formula; symmetry; lab value; method; volume [Å³/atom]
DyIrSi3; I4mm; -; r2SCAN; 17.0
calcium chloride; Pa-3, no. 205; CaCl2 (Pnnm): volume 28.09 Å³/atom (diffraction); r2SCAN; 25.9